DFT results

TaVSe5 (I4mm) was studied in PET-OMAD-S (machine-learned potential), where its mean atomic volume equals 35.9 Å³/atom. Ru4GeSi3 (R3) (-1.5% biaxial strain in the (0001) plane) was studied in PET-OMAD-S+D3(BJ) (machine-learned potential), where its E_strain equals 7.674 meV/atom and its mean in-plane normal stress in the tension-positive convention equals -6.553 GPa. YTaO4 (yttrium tantalate) (I-4m2) was studied in MACE-MPA-0 (machine-learned potential), where its mean atomic volume equals 15.2 Å³/atom. Experimentally, YTaO4 (P2/c) has a volume of 12.21 Å³/atom (diffraction). SnGeSi2O8 (C2) was studied in SevenNet-0 (machine-learned potential), where its mean atomic volume equals 16.3 Å³/atom. InGaO3 (Cm) (+1.5% uniaxial strain along [010]) was studied in PET-OMat-S (machine-learned potential), where its E_strain equals 1.536 meV/atom and its uniaxial stress σ (positive in tension) equals 2.505 GPa. Within PBEsol, Ni2Cu3 (R-3m) is found to have a density of states N(E) averaged over approximately EF ± 0.2 eV of 0.678 states/eV per atom and a spin polarisation in the vicinity of the Fermi level of -14.23 %. Within AM05, alpha-molybdenum disilicide (I4/mmm) (biaxially strained by -2% in the (110) plane) is found to have a calculated band gap Eg of 0.00 eV. Within PBE, Cd2HfZrO6 (I4/m) is found to have a mean atomic volume of 13.2 Å³/atom. Ag5PdSn2 (Pmm2) was studied in r²SCAN, where its E_f equals -0.07 eV/atom. Within PBE+U, BaEu2MoO6 (Fm-3m) is found to have a magnetic moment of 1.40 μ_B/atom. MnCu2S3O9 (P-1) was studied in r²SCAN, where its highest spin moment of any atom equals 4.500 μB. L12 ScIr3 (Pm-3m) was studied in PET-OMat-S (machine-learned potential), where its modulus of rigidity (Hill average) equals 106.0 GPa, its E_VRH equals 273.9 GPa, its single-crystal elastic constant C11 equals 309.6 GPa, its single-crystal elastic constant C12 equals 173.6 GPa, its single-crystal elastic constant C44 equals 142.8 GPa and its VRH Poisson's ratio equals 0.291. Within PBE, In4PAsSb2 (Cm) (remark: doubtful) is found to have a density of states N(E) averaged over approximately EF ± 0.2 eV of 0.032 states/eV per atom. Within PBE+D3(BJ), SbGaSe2Te (Cm) (biaxially strained by -0.5% in the (100) plane) is found to have a unit-cell edge length a of 19.00 Å, a b-axis length of 3.914 Å, a lattice parameter c of 6.879 Å, a crystal density of 6.234 g cm⁻³, an average nearest-neighbor distance ⟨dNN⟩ of 2.738 Å and a minimum first-shell distance around Se of 2.573 Å. Within SevenNet-0 (machine-learned potential), thortveitite-type Mn2P2O7 (C2/m) (-1% biaxial strain in the (100) plane) is found to have an E_strain of 1.298 meV/atom and a mean in-plane normal stress in the tension-positive convention of -1.748 GPa. InGaSe3 (P63/mmc) was studied in PET-OMat-S (machine-learned potential), where its bulk modulus K equals 52 GPa. Si3GeSn2 (Imm2) (+2% uniaxial strain along [010]) was studied in PBEsol, where its unit-cell edge length a equals 4.114 Å, its b-axis length equals 4.217 Å, its lattice parameter c equals 17.41 Å, its crystal density equals 4.336 g cm⁻³, its average nearest-neighbor distance ⟨dNN⟩ equals 2.505 Å and its minimum first-shell distance around Si equals 2.416 Å. Within PW91, InSb (indium antimonide) is found to have a bulk modulus K of 38 GPa. Experiment gives InSb (F-43m) a bulk modulus of 46.7 GPa (298 K, from single-crystal elastic constants). Within vdW-DF-cx, Fe3Ni4Hg (Pmmm) (remark: doubtful: it includes the strain energy of another functional's geometry) is found to have an E_f of 0.06 eV/atom. Within PBE+SOC, LT-TiPtGe (biaxially strained by +1.6% in the (001) plane, cell otherwise fixed) is found to have an orientationally averaged effective hole mass (harmonic average) of 0.661 m0. TaNb3C4 (Cmmm) was studied in vdW-DF-cx, where its density of states N(E) averaged over approximately EF ± 0.2 eV equals 0.348 states/eV per atom. Within HSE06@PBE, InAl3N4 (Pmn21) is found to have a calculated band gap Eg of 3.23 eV. Within r2SCAN+rVV10, La2IrAuSi2 (Imm2) is found to have a density of states N(E) averaged over approximately EF ± 0.2 eV of 0.604 states/eV per atom. Sc3GaN4 (Cmmm) was studied in PBE0, where its calculated band gap Eg equals 2.21 eV.